Computed values

We ran G0W0@r2SCAN (with r2SCAN's spin-orbit coupling added) on I1 Nb1 O2 in Ama2 and found that its theoretical E$_{g}$^dir (G0W0+SOC) is 2.38 eV and its theoretical minimum direct gap minus fundamental gap from G0W0 with spin-orbit coupling is 0.15 eV.
We ran r2SCAN on Sr8H8I5Br3 in Pm and found that its V/N is 25.3 Å3/atom.
When rhombohedral KNbO$_{3}$ is calculated with r2SCAN+rVV10, the magnetic moment is 0.00 Bohr magnetons per atom.
We ran PBEsol on Al2 Li1 Rh1 in Fm$\bar{3}$m and found that its V/N is 13.4 Å3/atom. In experiments on it, the volume is 13.35 Å³/atom (diffraction).
We ran r2SCAN+rVV10 on Sillén-type BaBiO$_{2}$Br and found that its V/N is 22.7 Å3/atom.
We ran r2SCAN+D4 on Al2 Cl6 S6 Ti3 in P$\bar{3}$1m and found that its V/N is 21.1 Å3/atom.
We ran HSE06 on O6 Sn2 Zr1 in P4$_{2}$/mnm and found that its theoretical smallest valence-to-conduction band separation at the same k-point is 4.26 eV.
When ferruccite (NaBF$_{4}$) is calculated with r2SCAN+rVV10, the magnetic moment is 0.00 Bohr magnetons per atom.
When Ba1 Co1 F6 Tl1 in F$\bar{4}$3m is calculated with r2SCAN+U, the V/N is 15.1 Å3/atom.
When HgNbO3 in P21/c is calculated with an independent-particle absorption spectrum (r2SCAN, shifted to HSE06's gap), the birefringence Δn at 589 nm is 0.293, the refractive index n (λ = 589 nm) is 2.53 and the theoretical optical absorption edge minus bandgap is 0.69 eV.
We ran r2SCAN on C1 Sc1 Tc3 in Pm$\bar{3}$m and found that its volume-normalized absorption cross-section of a small spherical particle in water, averaged over λ = 700–1350 nm is 6.9 μm² per μm³ and its volume-normalized absorption cross-section of a small spherical particle in water, averaged over λ = 400–700 nm is 7.7 μm² per μm³.
When Br1 Cl2 Cs1 in Pnma is calculated with r2SCAN+rVV10, the mass density is 3.48 g/cm^3, the energy relative to competing phases is 10 meV/atom and the cohesion energy is 2.55 eV/atom.